AlScN2 in C2/m, -3% biaxial strain in the (100) plane | HSE06 | calculated energy gap: 1.65 eV
Nb3VSi2C2 in P3m1, trigonal, in the unit cell of Nb3VGa2C2 | PBEsol | bulk resistivity at room temperature: 25.2 uOhm cm
Ag8SF6 in R-3, rhombohedral, under biaxial strain of +1.5% in the (10-10) plane | r2SCAN | cell volume per atom: 16.0 Å^3/atom
Mo2SnPb3 in Fmm2, orthorhombic | PBEsol | DOS near E_F (about ±0.4 eV): 0.584 states/eV per atom | Hill shear modulus: 69.16 GPa | E_Hill: 172.3 GPa | Γ-point frequency of the computational cell's topmost phonon branch: 195.3 cm^-1 | E_mix (ref. MoSn2 and MoPb2, both I4/mcm): 9.206 meV per atom | Voigt-Reuss-Hill Poisson ratio ν_VRH: 0.245
Pd5Pb in R32, rhombohedral | PBEsol+DMFT | largest persistent d-electron local moment in the paramagnet: 0.029 Bohr magnetons | maximum equal-time d-shell moment: 0.664 Bohr magnetons | quasiparticle mass renormalization: 1.068
KSbTe2 in C2/c, monoclinic | r2SCAN (remark: doubtful) | hole effective mass (harmonic mean over directions): 1.471 m_0
WC-type zirconium monosulfide | PBEsol (remark: without LO-TO splitting) | top zone-centre optical mode: 330 cm^-1
NbWSiC3 in P3m1, +1.6% biaxial strain in the (10-10) plane, other dimensions held | r2SCAN | DOS near E_F (about ±0.2 eV): 0.412 states/eV per atom | strain energy: 10.55 meV per atom | average in-plane stress (tensile positive): 8.251 GPa
beta-Sn in I41/amd, +0.5% uniaxial strain along [100] | optB88-vdW | cell volume per atom: 30.3 Å^3/atom [measured: unstrained Sn (I41/amd): volume = 27.05 Å³/atom (diffraction)]
LiZrRhPb in F-43m, cubic, in the unit cell of LiZrRhSn | r2SCAN | nearest-neighbor distance averaged over all atoms: 2.790 Å | average nearest-neighbor distance at the 8-coordinate Pb site: 2.790 Å
HfRuIrGa in F-43m, cubic | PBEsol | DOS near E_F (about ±0.2 eV): 0.088 states/eV per atom | Hill shear modulus: 110.8 GPa | E_Hill: 287.3 GPa | elastic stiffness constant C11: 373.0 GPa | elastic stiffness constant C12: 166.8 GPa | elastic stiffness constant C44: 116.2 GPa
palladium diselenide in Pbca, orthorhombic, +1% strain applied along the [100] axis | optPBE-vdW | cell volume per atom: 21.0 Å^3/atom [measured: unstrained PdSe2 (Pbca): volume = 21.20 Å³/atom (diffraction)]
L10 VPt, +1% strain applied along the [001] axis | PBEsol+D3(BJ)-ATM | min. optical phonon freq. at Γ (imag. as negative): 181.2 cm^-1
Ga4N2AsSb in Pmm2, orthorhombic | HSE06 (remark: without LO-TO splitting) | top zone-centre optical mode: 652 cm^-1
NiAuAg2 in R3m, rhombohedral | AM05 (remark: doubtful) | total magnetic moment per atom: 0.08 μB/atom
In2Te5 in I4/m | LDA | calculated energy gap: 0.74 eV